Computed values

Q: What does DFT-PBEsol give for a (10-10)-oriented UPdGa surface (P-62m) (11.7 Å slab)?
A: The magnetic moment per atom is 0.81 μB per atom.

Task: estimate the hybrid DFT (HSE06) result for a (100)-oriented slab of Mn3Ga2Al2 (slab thickness of about 8 Å, indexed in the ordered cell, Al atoms nearest the surface replaced with Tl).
Answer: magnetic moment per atom 1.48 μB per atom

Task: estimate the hybrid DFT (HSE06) result for PrCuSb2 (P4/nmm).
Answer: magnetic moment per atom 0.49 μB per atom
In experiments on PrCuSb2 (P4/nmm), the saturation moment per atom is 0.35 μB (layered tetragonal, single crystal, in a saturating field, along c, 3 K, SQUID magnetisation).

Task: estimate the DFT-PBEsol result for a (001)-oriented slab of MgZnO2 (~12 Å slab cut parallel to {110} of the cubic parent structure, with Cu occupying the outermost Zn sites).
Answer: magnetic moment per atom 0.08 μB per atom

Q: What does HSE12s give for ZrCoNiIn (F-43m)?
A: The magnetic moment per atom is 0.50 μB per atom.

Q: What does DFT (r2SCAN) give for a (001) film of MnO2 (about 10 Å thick, with S for the outermost O)?
A: The magnetic moment per atom is 1.00 μB per atom.

Q: What does WC give for Mn4PdNi5 (Pmmm)?
A: The magnetic moment per atom is 1.68 μB per atom.

Q: What does DFT (r2SCAN) give for a (10-10)-oriented Fe2Co surface (P-3m1) (3.4 Å slab) (remark: doubtful)?
A: The magnetic moment per atom is 2.59 μB per atom.